DFT results

formula	space group	system	measured	theory	remark	result
Ta2WSn	Ama2	-	-	rSCAN	doubtful: it includes the strain energy of another functional's geometry	alloy formation enthalpy from the Pm$\bar{3}$n parent compounds W$_3$Sn and Ta$_3$Sn -82.21 meV/atom
Sc3RhGaAl2Sn2	-	(010) film, about 12 Å thick ({10-10} on the underlying hexagonal axes), with Mg for the outermost Sc	-	DFT-PBEsol	-	average nearest-neighbor distance ⟨d$_{NN}$⟩ 2.669 Å; separation of the outermost nuclei along the surface normal 10.58 Å; first-neighbor distance from a substitutional site to the film's host atoms 2.613 Å
Cu4ZnAl	C2/m	(010) surface, 7.0 Å film	-	r²SCAN+D3(BJ)	-	surface energy σ 2.14 J m-2
BaAg$_2$Sn$_2$	I4/mmm	$\mathrm{Ca_{Ba}}$, 1 out of 5	-	DFT-HSE06	-	ΔE$_{sub}$ 0.76 eV
ZrTiTe$_4$	P2/m	$\mathrm{Bi_{Te}}$ (next to 1 Ti and 2 Zr), 1 out of 16	-	optB88-vdW	-	density of states within about 0.4 eV of the Fermi energy 0.486 states/eV per atom
Zr4PtGa	P4/mcc	-	-	DFT-PBEsol	-	formation energy from the elements -0.62 eV atom⁻¹
calcium titanate-type MgAl$_2$O$_4$	-	-	-	r²SCAN+rVV10	-	theoretical max. energy gap near E$_F$ 6.190 eV; theoretical HOMO-LUMO gap 6.190 eV
α-Mg$_2$C$_3$	-	-	a = 5.279 Å (powder X-ray diffraction, on the paper's own axes)	DFT-HSE06	-	lattice constant a 5.266 Å; cell parameter along the b axis 6.399 Å; lattice parameter c 3.720 Å
ZrNb$_2$Mo$_2$	-	(001) slab, thickness ≈ 9 Å, indices referred to the ordered cell, W substituted for the outermost Mo	-	DFT-PBEsol	-	average nearest-neighbor distance ⟨d$_{NN}$⟩ 2.714 Å; separation of the outermost nuclei along the surface normal 7.107 Å; first-neighbor distance from a substitutional site to the film's host atoms 2.623 Å
Ho$_2$CN$_2$O$_2$	P$\bar{3}$m1	$\mathrm{Lu_{Ho}}$, 1 out of 8	-	DFT-PBEsol	-	lattice constant a 3.674 Å; lattice parameter c 8.088 Å; doped-site bond distance d$_{avg}$, averaged over the 7 nearest neighbours 2.326 Å; relative change in mean atomic volume -0.560 %
CaY$_2$Cu$_2$Al$_7$	C2/m	$\mathrm{C_{i}}$ (q = 0), 36-atom supercell	-	DFT-HSE06	-	density of states within about 0.4 eV of the Fermi energy 0.276 states/eV per atom
HfTa2TiSe8	Cm	sheet, 1 layer	-	r²SCAN+D3(BJ)	-	average nearest-neighbor distance ⟨d$_{NN}$⟩ 2.582 Å; separation of the outermost nuclei along the surface normal 3.233 Å; lattice constant a 3.566 Å; cell parameter along the b axis 12.40 Å